First-principles data

HfZrO4 (space group Pc, No. 7)
functional: PBE
minimum pair distance r_min around Zr sites: 2.047 Å

CuBiBr4 (space group R-3m, No. 166)
functional: PBE+D3(BJ)
calculated band gap Eg: 0.72 eV

Li2TaNbO6 (space group R3, No. 146)
functional: HSE06
calculated band gap Eg: 5.06 eV

hexagonal BaVSe3, biaxial ε∥ = +2%, (0001) plane
functional: PBE
unit-cell parameter a: 7.152 Å
lattice parameter c: 5.918 Å
density: 5.386 g cm⁻³
average nearest-neighbor distance ⟨dNN⟩: 2.732 Å
smallest first-neighbour distance of vanadium: 2.521 Å
distance from vanadium to the furthest atom in its first coordination sphere: 2.521 Å
experiment: unstrained BaVSe3 (P63/mmc): a = 6.999, c = 5.862 Å (295 K)

ZnGa2 (space group Fm-3m)
functional: PBEsol
calculated band gap Eg: 0.00 eV

BaSrNb2O6 (space group P4/mmm, No. 123)
functional: SevenNet-0 (machine-learned potential)
remark: without LO-TO splitting
highest Γ-point phonon frequency: 630 cm⁻¹

InGaSe2 (space group P63mc), -1.5% biaxial strain in the (0001) plane, other dimensions held
functional: PET-OMat-S+D3(BJ) (machine-learned potential)
lowest ω_opt(Γ) (< 0 if imaginary): 19.42 cm⁻¹

PbZrO3 (space group P4mm, No. 99)
functional: LAK
cell volume per atom: 15.1 Å^3/atom
experiment: PbZrO3 (Pbam): volume 14.27 Å³/atom (100 K, diffraction)

Sb2S3 (space group R-3m)
functional: PBE+D3(BJ)
remark: doubtful: the gap is so narrow that the bands may be inverted
orientationally averaged effective hole mass (harmonic average): 0.258 m₀

Ti3VO8 (space group C2/m, No. 12), +3% [010] uniaxial strain
functional: WC
maximum spin magnetic moment on a single atom: 0.863 μB

Ti4TeS3 (space group P-6m2, No. 187)
functional: LDA
calculated band gap Eg: 0.00 eV

PbSb2O6 (space group P-31m, No. 162)
functional: PBE
unit-cell parameter a: 5.382 Å
lattice parameter c: 5.471 Å
density: 6.614 g cm⁻³
average nearest-neighbor distance ⟨dNN⟩: 2.089 Å
smallest first-neighbour distance of oxygen: 2.025 Å
distance from oxygen to the furthest atom in its first coordination sphere: 2.025 Å
experiment: a = 5.3, c = 5.37 Å (PbSb2O6 type)

defect chalcopyrite HgGa2Te4
functional: r2SCAN
cell volume per atom: 32.7 Å^3/atom

Zn2SSe (space group R3m, No. 160)
functional: PBE
unit-cell parameter a: 3.953 Å
lattice parameter c: 38.76 Å
density: 4.592 g cm⁻³
average nearest-neighbor distance ⟨dNN⟩: 2.398 Å

Na2H3CO4F (space group P21/m, No. 11), biaxial ε∥ = -2%, (010) plane
functional: vdW-DF-cx
orientationally averaged effective hole mass (harmonic average): 5.168 m₀

SmCo4In2Si4 (space group I-42m, No. 121)
functional: PBE
unit-cell parameter a: 6.607 Å
lattice parameter c: 7.890 Å

Ge4N4OS (space group Cm, No. 8), +2% [010] uniaxial strain
functional: LDA
distance from oxygen to the furthest atom in its first coordination sphere: 1.765 Å
average Poisson strain: -0.411 %

Cu2AlGaS4 (space group I-4), -1% biaxial strain in the (001) plane
functional: PBE
average electron effective mass: 0.18 m₀

LiSbTe2 (space group C2)
functional: LDA
remark: doubtful: the gap is so narrow that the bands may be inverted
orientationally averaged effective hole mass (harmonic average): 0.220 m₀

CdSiP2 (space group R3m)
functional: PBEsol
cell volume per atom: 21.5 Å^3/atom

Sr2HfSnN4 (space group C2/m, No. 12)
functional: revPBE
heat of formation: -0.88 eV/atom

AlBN2 (space group R3m, No. 160), biaxial ε∥ = -2%, (0001) plane
functional: r2SCAN
lattice strain Δd/d0 of the (0001) planes: 0.572 %

InGaPAs (space group R3m, No. 160)
functional: PBE
cell volume per atom: 25.1 Å^3/atom

monoclinic HfO2 (space group P21/c, No. 14)
functional: PBE
cell volume per atom: 11.5 Å^3/atom
experiment: volume 11.53 Å³/atom (diffraction)

ZrTi3Si3Ge (space group Pm, No. 6), biaxial ε∥ = -1.6%, (001) plane
functional: PBE
calculated band gap Eg: 0.00 eV

PdCoOS (space group R3m, No. 160), biaxial ε∥ = +1%, (11-20) plane
functional: PBEsol
cell volume per atom: 12.6 Å^3/atom

anatase (TiO2)
functional: MACE-MPA-0 (machine-learned potential)
heat of formation: -3.21 eV/atom
experiment: formation enthalpy -939.7 kJ/mol, or -3.246 eV/atom (anatase, 298 K)

SiPb (space group I-4m2, No. 119)
functional: r2SCAN
calculated band gap Eg: 0.00 eV

FePt3 (space group P4/mmm, No. 123)
functional: RPBE
total magnetic moment per atom: 0.00 Bohr magnetons per atom
experiment: FePt3 (disordered fcc, Fm-3m): saturation moment per atom 1 μB (disordered by cold working, low temperature)

HfSiO4 (space group Cmmm, No. 65)
functional: HSE06
calculated band gap Eg: 3.56 eV
experiment: HfSiO4 (amorphous): band gap 6.0 eV

B4N3P (space group P-6m2, No. 187)
functional: PBE+D3(BJ)
lowest ω_opt(Γ) (< 0 if imaginary): -494.5 cm⁻¹

BaTiCO (space group P3m1, No. 156)
functional: PBEsol
remark: doubtful
average electron effective mass: 1.39 m₀